Calculated properties

At the GGA-PBEsol level, GeSiO4 [C2] shows a computed band gap of 4.5 eV.
At the rVV10 level, a sheet of GeSb2Se2Te2 [R3m] (1 layer) shows a formation energy of -0.1 eV per atom.
At the r²SCAN level, L21 Ni$_2$MgSn shows a formation energy of -0.2 eV per atom.
According to GGA-PBEsol, a neutral Ga vacancy in Sc2GaAlN4 [I-4] (32-atom cell) has a mean outward shift of the defect site's first shell of neighbours of 0.432 Å and a largest shift of a host atom of 0.442 Å.
According to LAK, the (110) surface of YPtSb [F-43m] (9.2 Å film) has a computed band gap of 0.0 eV. As measured, bulk YPtSb (F-43m) has a band gap of 0.16 eV (high-temperature resistivity).
At the HSE level, a (100) slab of RuAsP [No. 31] (slab thickness = 4.4 Å) (remark: doubtful: the step to a band edge, which was taken from another method's bands, may not hold here) shows a work function of 4.6 eV.
According to GGA-PBE, alpha-tungsten has a volume of 16 Å³ per atom. In experiments on W (Im-3m), the volume is 15.85 Å³/atom (diffraction).
At the r²SCAN level, a two-dimensional structure of In$_3$Al$_2$GaSe$_4$Te$_2$ shows an ionization potential of 5.9 eV.
At the PBE+D3 level, a (11$\bar{2}$0) slab of gallium(III) oxide [No. 148] (slab thickness = 10.2 Å) shows an electron affinity of 5.7 eV. Experimentally, Ga2O3 (C2/m) has an electron affinity of 4 eV.
At the GGA-PBE level, a (001) slab of high-temperature clinoenstatite (magnesium metasilicate) [No. 15] (slab thickness = 5.0 Å) shows an electron affinity of 2.5 eV.
At the optB86b-vdW level, a neutral C vacancy (V$_\text{C}$) (site 1 of 2) in Ge$_2$SiC [No. 8] (pure-element reservoirs, 32-atom supercell) (remark: doubtful: it includes the strain energy of another functional's geometry) shows a formation energy of 0.4 eV.
At the HSE level, the (11-20) surface of In2AsSb [P3m1] (9.0 Å film) shows a computed band gap of 1.4 eV. Measurements on InAs0.50Sb0.50 (alloy, zinc blende, F-43m) find a band gap of 0.11 eV (film, 5 K, magneto-infrared transmission).
According to GGA-PBEsol, NiCuAl [P3m1] has a formation energy of -0.2 eV per atom.
According to PW91, a two-dimensional structure of HfPtSe$_4$ (remark: doubtful: it includes the strain energy of another functional's geometry) has a formation energy of -0.8 eV per atom.
According to RPBE+D3, a two-dimensional structure of ordered InSe$_{0.5}$S$_{0.5}$ [No. 160] (1-layer) has a computed smallest direct gap of 1.878 eV.
According to rVV10, a two-dimensional structure of Pb$_2$Sn$_2$S$_3$Se$_3$ [No. 12] (1-layer) (remark: doubtful: it includes the strain energy of another functional's geometry) has a formation energy of -0.3 eV per atom.
At the GGA-PBEsol level, YCo$_2$Ge$_2$ [No. 139] shows a lattice constant a of 3.903 Å and a lattice constant c of 10.01 Å. In the lab, it shows a = 3.97, c = 10.06 Å (ThCr2Si2-type tetragonal, 300 K, powder x-ray diffraction).
According to AM05, Ga substituting for Si (site 6 of 7) in Ge3Si7 [Cm] (1 in 21) (remark: doubtful: it includes the strain energy of another functional's geometry) has a substitution energy of 0.5 eV.
According to DFT-LDA, a neutral Si vacancy (V$_\text{Si}$) in L21 MnCo$_2$Si (pure-element reservoirs, 32-atom supercell) has a formation energy of 3.6 eV.
According to GGA-PBEsol, Sn2PbSeTe2 [P3m1] has a computed band gap of 0.2 eV.
According to SevenNet-l3i5 (machine-learned potential), a (010) slab of TaWSi$_4$ [No. 65] (slab thickness = 8.0 Å) has a surface energy of 1.5 J/m².
According to GGA-PBEsol, InGaAl₂O₆ [R3] (remark: doubtful: it includes the strain energy of another functional's geometry) has a formation energy of -2.4 eV per atom.
At the optB88-vdW level, a (100) slab of ordered InP$_{0.8}$Sb$_{0.2}$ [No. 119] (slab thickness = 6.4 Å) shows an ionization potential of 4.8 eV.
At the GGA-PBE level, S incorporated on the N sublattice (S$_\text{N}$) (next to 3 Ga and 3 In) in InGaAlN$_3$ [No. 8] (16.7% S doping, +1.5% biaxial strain in the (11$\bar{2}$0) plane) shows a lattice constant a of 5.408 Å, a lattice constant b of 3.224 Å, a lattice constant c of 7.723 Å, a mean distance from the doped site to its 6 nearest neighbours of 2.520 Å and a change in volume per atom of 5.583 %.
According to SevenNet-0 (machine-learned potential), Ga$_4$Sc$_2$AlInO$_{12}$ [No. 1] has a shear modulus (Hill average) of 49.30 GPa, a Young's modulus (Hill average) of 132.5 GPa, a highest zone-centre vibration of the computed cell of 728.0 cm⁻¹ and an energy of mixing from Ga2ScAlO6 and Ga2ScInO6 in the P1 structure of -18.66 meV/atom.
At the PBE+D3(BJ) level, NbWTe₄ [Pmn2₁, No. 31] shows a volume of 25 Å³ per atom.
According to DFT-LDA, the (111) surface of Li3Sb [Pm-3m] (11.8 Å film) has a surface energy of 0.5 J/m².
At the GGA-PBE level, a neutral In vacancy (V$_\text{In}$) in LaIn$_3$ [No. 221] (supercell size: 32 atoms) shows a density of states within about 0.4 eV of the Fermi level of 0.535 states/eV per atom.
At the DFT-LDA level, a two-dimensional structure of chromium thiophosphate [No. 12] (1-layer) shows an ionization potential of 5.8 eV.
At the SevenNet-0 (machine-learned potential) level, niobium phosphide [No. 109] shows a volume of 16 Å³ per atom.
At the DFT-LDA level, ordered Hf$_{0.75}$Zr$_{0.25}$Se$_2$ [No. 164] shows a computed gap between filled and empty levels of 0.076 eV.
At the GGA-PBEsol level, ScBiAl$_2$O$_6$ [No. 146] shows a volume of 10 Å³ per atom.